Simulation summary

cubic BaSnO3 [Pm-3m, #221], at 2 GPa / HSE06 / computed band gap 2.77 eV [experiment: BaSnO3 (perovskite, Pm-3m) at ambient pressure: band gap = 3.1 eV]
K2CuAgHf2Se6 [Amm2, #38], on the lattice of K2CuAgHf2S6 / r2SCAN / median energy of the optical transitions 4.404 eV
orthorhombic NiGe [Pnma] / PET-OMAD-S (machine-learned potential) / volume 13.1 Å³ per atom [experiment: volume = 13.40 Å³/atom (diffraction)]
intermetallic ZrNb4Co [P4/mmm, #123] / PBEsol / density of states within about 0.2 eV of the Fermi level 1.245 states/eV per atom
lead tin selenide Pb5Sn2Se7 [Immm, #71] / LDA (remark: doubtful: it includes the strain energy of another functional's geometry) / formation energy -0.55 eV per atom
Rh2I5Br [Cm, #8] / rev-vdW-DF2 / mean electron effective mass 0.91 electron masses
indium aluminum phosphide In3Al2P5 [R-3m, #166] / WC / computed band gap 0.00 eV [experiment: In3Al2P5 (alloy, P63mc): band gap = 2.23 eV (nanostructure, 300 K, photoluminescence)]
A7 P [R-3m], -0.5% uniaxial strain along [1-100] / LDA / density of states within about 0.2 eV of the Fermi level 0.188 states/eV per atom / mean Fermi velocity 6.334 10⁵ m/s
tantalum oxide Ta2O5 [C2/m, #12], +1.6% uniaxial strain along [001] / G0W0+BSE / binding energy of the lowest direct exciton 0.765 eV / energy of the lowest bright exciton 4.982 eV / refractive index at 589 nm with excitons 1.945 [experiment: unstrained Ta2O5 (phase not stated): refractive index = 2.24 (single crystal, at 514.5 nm)]
intermetallic Sc2FeCo3 [R-3m, #166], +1.6% biaxial strain in the (0001) plane / HSE06 / density of states within about 0.2 eV of the Fermi level 0.342 states/eV per atom / spin polarisation near the Fermi level -30.08 % / largest spin moment on one atom 2.875 μB
Nb2S3Te, free-standing 2D crystal, +1.6% uniaxial strain along a shortest lattice vector, other dimensions held / LDA (remark: doubtful) / work function 5.94 eV
strontium copper antimonide SrCuSb [P4/nmm, #129] / PBEsol / density of states within about 0.2 eV of the Fermi level 0.175 states/eV per atom / Poisson's ratio (Hill average) 0.263 / longitudinal speed of sound in a polycrystal 3.826 km/s / transverse speed of sound in a polycrystal 2.168 km/s / elastic Debye temperature 246.3 K [experiment: SrCuSb (P63/mmc): longitudinal speed of sound = 4.24 km/s (at room temperature, by ultrasonic pulses, on a polycrystal), transverse speed of sound = 2.5 km/s (polycrystal, 295 K, ultrasonic pulse), Debye temperature = 279 K (polycrystal, from elastic constants, from room-temperature ultrasonic sound velocities)]
Na3Sc3Ga2N6 [P-6] / PBEsol / volume 13.2 Å³ per atom
Pb3Hg5S7Se [P3m1, #156] / PET-OMat-S (machine-learned potential) / formation energy -0.22 eV per atom
C28H30O2S2 [P-1, #2], at 3 GPa / SCC-DFTB+LJ (tight binding) (remark: doubtful) / mean electron effective mass 7.47 electron masses
Pb3GeSe4 [R-3m], on the lattice of Pb3SnSe4 / HSE06 / computed band gap 0.76 eV
SrMg5Pb2O [Cm] / PBEsol / density of states within about 0.2 eV of the Fermi level 0.299 states/eV per atom
La2NiAlO6 [R-3] / r²SCAN+rVV10 / net magnetic moment 0.10 μB per atom
intermetallic Cr3Cu7 [C2/m, #12] / PBEsol (remark: not the ground state) / net magnetic moment 0.37 μB per atom
intermetallic CoPd5 [R32, #155], at 6 GPa / LDA / volume 13.4 Å³ per atom
SrBiO3 [P21/c], +0.75% shear strain between [100] and [010] / r2SCAN / energy relative to the unstrained cell 0.174 meV/atom / shear stress 0.483 GPa
intermetallic Co6Sn5Al [Cmmm, #65] / MACE-MPA-0 (machine-learned potential) / formation energy 0.04 eV per atom
A15 V3Sb [Pm-3n] / LAK (remark: doubtful: the average over energy may be far from the value at the Fermi level itself, and can even change the other way) / density of states within about 0.2 eV of the Fermi level 0.429 states/eV per atom
gold tin antimonide Au2SnSb [P-6m2, #187] / vdW-DF2 (remark: without LO-TO splitting) / highest zone-center phonon frequency 119 cm⁻¹